Simulation summary

[DFT-PBEsol] monoclinic Fe3 Ge6 Hf1 Mn3 (P2), under uniaxial strain of +1% in the [100] direction: magnetization M = 0.75 μB per atom
[rSCAN] CuPt-ordered Ga2PAs: E_form = -0.48 eV/atom
[DFT-r2SCAN] YSc2N3 (C2/m) (remark: doubtful): me* = 0.23 m₀
[DFT-PBE] Y2GeSiO7 (Cm), -1% biaxial strain in the (010) plane: cell volume per atom = 13.8 Å^3/atom
[DFT-PBEsol] 3R-CaSi2, under biaxial strain of +1.2% in the (0001) plane: cell volume per atom = 22.3 Å^3/atom [expt.: unstrained CaSi2 (P-3m1): volume = 22.25 Å³/atom (diffraction)]
[DFT-r2SCAN] rhombohedral S7 Se1 V4 (R3m) (remark: doubtful): cell volume per atom = 18.4 Å^3/atom
[DFT-PBE] orthorhombic Ge1 Si1 (Pmma), under biaxial strain of -1% in the (100) plane: min. optical phonon freq. at Γ (imag. as negative) = 95.74 1/cm
[DFT-r2SCAN] vacancy-ordered double perovskite Cs2TeCl6, under biaxial strain of +1% in the (001) plane: cell volume per atom = 33.2 Å^3/atom [expt.: unstrained Cs2TeCl6 (Fm-3m): volume = 31.69 Å³/atom (diffraction)]